formula & space group & system & measured & functional & volume [Å³ per atom] \\
\hline
cubic MnNiAl2 intermetallic & Fm-3m & ISPIN = 1 & - & r2SCAN & 12 \\
tetragonal Re8CuAl5 intermetallic & P4/mmm & - & - & r2SCAN & 14 \\
AlOs2O6 & P42/mnm & - & - & r2SCAN & 10 \\
monoclinic Ba3LaAlGeO8 & P2_1/m & - & - & r2SCAN & 16 \\
orthorhombic GeS & Cmcm & - & GeS (Pnma): volume = 20.48 Å³/atom (diffraction) & r²SCAN+D4 & 24 \\
tetragonal Ta2ReAu3 intermetallic & P4/mmm & - & - & r2SCAN & 17 \\
rhombohedral Cu4MgTa3O12 (copper magnesium tantalum oxide) & R3 & - & - & r²SCAN+U & 11 \\
orthorhombic KInBiSb2P & Pnma & - & - & r2SCAN & 33 \\
triclinic Rb12Th6Se19 (rubidium thorium selenide) & P1 & - & - & r²SCAN+rVV10 & 34 \\
hexagonal CaAs2O6 & P6_3/mcm & - & - & r2SCAN & 12 \\
tetragonal PbLa2MnS5 (lead lanthanum manganese sulfide) & I4/mcm & - & - & r2SCAN & 24 \\
ZnSiSb2 & I-42d & - & - & r²SCANh & 27 \\